{"compound": "strontium hafnium sulfide (SrHfS₄)", "space_group": "P4₂/mmc, no. 131", "method": "r²SCAN+rVV10", "volume [Å³ per atom]": 21.3}
{"compound": "Zr-Al compound Zr₃Al", "space_group": "P4₂/n, no. 86", "system": "spin polarization neglected", "lab value": "Zr3Al (Pm-3m): density = 5.971 g/cm³ (X-ray density)", "method": "r2SCAN meta-GGA", "density [g/cm³]": 5.69, "cohesive energy [eV/atom]": 5.37, "states at Fermi level [per eV per atom]": 1.241}
{"compound": "NaCl-type CoC", "method": "r²SCAN+rVV10", "energy of formation [eV per atom]": 0.83}
{"compound": "cobalt hafnium sulfide (CoHfS₃)", "space_group": "P4/mmm, no. 123", "method": "r²SCAN+rVV10", "density [g/cm³]": 7.12, "energy above competing phases [meV/atom]": 324, "cohesive energy [eV/atom]": 5.14, "states at Fermi level [per eV per atom]": 0.36}
{"compound": "Ba2PF", "space_group": "C2/m", "method": "r2SCAN meta-GGA", "net moment [μB per atom]": 0.00}
{"compound": "barium hafnium rhenium nitride (Ba₂HfReN₅)", "space_group": "P4/nmm, no. 129", "method": "r2SCAN meta-GGA", "volume [Å³ per atom]": 17.7}
{"compound": "Ac₂Ni₂HfSb₂F₄", "space_group": "P3̄m1, no. 164", "method": "HSE06 hybrid DFT", "energy of formation [eV per atom]": -2.55}
{"compound": "Sc2Zr4O8Se2S", "space_group": "P-3m1", "method": "the RPA on formation and cohesion (on r²SCAN's orbitals)", "cohesive energy by the RPA [eV per atom]": 6.62}
{"compound": "sodium cadmium sulfide (Na₂Cd₃S₆)", "space_group": "C2, no. 5", "method": "r²SCAN+rVV10", "net moment [μB per atom]": 0.00}
{"compound": "CoZn2Sn", "space_group": "P42/mnm", "system": "(100) surface, no spin", "method": "DFT (PBEsol)", "surface energy [J/m²]": 1.22}
{"compound": "niobium nitride (NbN)", "space_group": "P6̄2m, no. 189", "lab value": "NbN (Fm-3m): volume = 10.47 Å³/atom (diffraction)", "method": "r2SCAN meta-GGA", "volume [Å³ per atom]": 11.5}
{"compound": "MgGeO₂", "space_group": "Pca2₁, no. 29", "system": "spin polarization neglected", "method": "r2SCAN meta-GGA", "density [g/cm³]": 3.43, "cohesive energy [eV/atom]": 4.81}
{"compound": "IrSbTe", "space_group": "P2₁3, no. 198", "lab value": "density = 11.2 g/cm³ (pyrite type, 298 K, ordered, X-ray density)", "method": "r2SCAN meta-GGA", "density [g/cm³]": 10.95, "energy above competing phases [meV/atom]": -89, "cohesive energy [eV/atom]": 4.45}
{"compound": "(NH₄)₄P₄O₁₂", "space_group": "Cmce, no. 64", "lab value": "volume = 9.91 Å³/atom (diffraction)", "method": "r²SCAN+rVV10", "volume [Å³ per atom]": 9.6}
{"compound": "Y-Mg-Co-Ni compound Y₂MgCo₅Ni₄", "space_group": "R3m, no. 160", "method": "DFT (PBEsol)", "shear modulus [GPa]": 59, "Young's modulus [GPa]": 156}
{"compound": "iridium tungsten selenide (IrWSe₅)", "space_group": "P3̄, no. 147", "method": "r²SCAN+rVV10", "density [g/cm³]": 8.20, "energy above competing phases [meV/atom]": 99, "cohesive energy [eV/atom]": 4.57}
{"compound": "LiMgMnMoO₄", "space_group": "I4̄m2, no. 119", "method": "r²SCAN+U", "energy of formation [eV per atom]": -2.27}
{"compound": "lanthanum osmium oxide (LaOsO₄)", "space_group": "P2₁/c, no. 14", "method": "HSE06 hybrid DFT", "calculated least direct gap [eV]": 2.28}
{"compound": "V₃(PO₄)₂", "space_group": "C2/m, no. 12", "method": "r2SCAN meta-GGA", "shear modulus [GPa]": 84, "Young's modulus [GPa]": 215}
{"compound": "copper indium silicide (CuIn₃Si₂)", "space_group": "Pbcm, no. 57", "method": "r2SCAN meta-GGA", "volume [Å³ per atom]": 21.9}
{"compound": "calcium scandium oxide (Ca₂Sc₂O₅)", "space_group": "Cmcm, no. 63", "system": "(001)-oriented surface", "method": "r2SCAN meta-GGA", "surface energy [J/m²]": 1.23}
{"compound": "La-Sc-Ni compound La₂Sc₃Ni₅", "space_group": "Pmmn, no. 59", "method": "r2SCAN meta-GGA", "net moment [μB per atom]": 0.00}
{"compound": "potassium manganese oxide (KMnO₂)", "space_group": "I4̄2d, no. 122", "method": "r2SCAN meta-GGA", "largest atomic moment [μB]": 2.95, "magnetisation [T]": 0.00, "lead of parallel spins over the best other order [meV per magnetic atom]": -80}
{"compound": "GeO2", "space_group": "Pa-3", "method": "HSE06 hybrid DFT", "net moment [μB per atom]": 0.00}
{"compound": "Mo20P13", "space_group": "P-6", "system": "no spin", "method": "r²SCAN+rVV10", "volume [Å³ per atom]": 14.2}
{"compound": "gadolinium yttrium ruthenium chloride (GdY₃RuCl₅)", "space_group": "P1, no. 1", "method": "r²SCAN+U", "remark": "the magnetic order is undecided", "largest atomic moment [μB]": 7.04, "magnetisation [T]": 0.15}
{"compound": "strontium iron hydride (Sr₂FeH₆)", "space_group": "Fm3̄m, no. 225", "method": "r2SCAN meta-GGA", "net moment [μB per atom]": 0.00}
{"compound": "Nb-Cu compound Nb₃Cu", "space_group": "Pm3̄n, no. 223", "method": "r2SCAN meta-GGA", "bulk modulus [GPa]": 176}
{"compound": "AgNOF4", "space_group": "P21/c", "system": "species: F2", "method": "r2SCAN meta-GGA", "mean energy to give off all its F2 [eV per molecule]": 3.02, "mass that it can give off as F2 [%]": 35.5}
{"compound": "GaZr2MoN5", "space_group": "P1", "method": "r2SCAN meta-GGA", "calculated band gap [eV]": 0.24}
{"compound": "Mn3WO6", "space_group": "R3", "method": "r²SCAN+U", "bulk modulus [GPa]": 144}
{"compound": "CdIn2GeAs4", "space_group": "I-42m", "method": "r²SCAN+rVV10", "calculated band gap [eV]": 0.14}